First-principles data

* Sm₄BaSi₃O₁₂Se (P6₃): r2SCAN meta-GGA (remark: 4f levels left out) calculated band gap 3.04 eV
* Sc7CrB16 (P6/mmm): GGA-PBEsol cell volume per atom 9.4 A^3/atom
* Sr2LuRuO6 (P21/c), (001) surface: r2SCAN meta-GGA (remark: may be polar) surface energy γ 1.25 J/m^2
* AlFe₈ (0001) (R3̄): r2SCAN meta-GGA work function Φ 4.09 eV
* thallium fluoride (Pbcm): HSE06 hybrid DFT calculated band gap 3.58 eV
* In₂CuPSe₂ (I4̄m2): r2SCAN meta-GGA energy cost of the most favourable interchange of two atoms of different species 0.36 eV
* MoVAlO₇ (Pnma): r2SCAN meta-GGA static relative permittivity 9.1
* ScAlB₂O₆ (101̄4) (R3̄), against: CdTe: HSE06, as a correction to r2SCAN+rVV10 ionization energy I from DFT-HSE06 8.69 eV, electron affinity χ calculated with HSE06 2.21 eV
* Ga₃Pd₄Sm₂ (C2/m): r2SCAN meta-GGA bulk modulus K 95 GPa
* SnSi₅₃ (F4̄3m): HSE06 hybrid DFT calculated band gap 1.09 eV
* Hf₅Ge₄ (Pnma): revTPSS heat of formation -0.85 eV atom⁻¹
* Cu₃YS₃ (R3̄): an optimally tuned hybrid (PBE-based, with a spin-orbit correction) calculated Eg,dir − Eg,fund (OT hybrid functional) 0.28 eV
* barium magnesium fluoride (Cmc2₁): HSE06 hybrid DFT heat of formation -3.87 eV atom⁻¹
* CaCoSi2O6 (C2/c): r2SCAN+U cell volume per atom 11.1 A^3/atom [observed: volume 11.09 Å³/atom (diffraction)]
* Fe(SeO3)F (P21/c): r2SCAN+U heat of formation -1.53 eV atom⁻¹
* ZnBeO2 (Pna21): a search for surface states (r2SCAN) (remark: may differ on a face or cut of like energy) calculated total extent of surface states into the band gap 0.23 eV, calculated intrusion of filled surface bands into the bulk gap 0.23 eV, calculated in-gap extent of unoccupied surface states below the bulk CBM 0.00 eV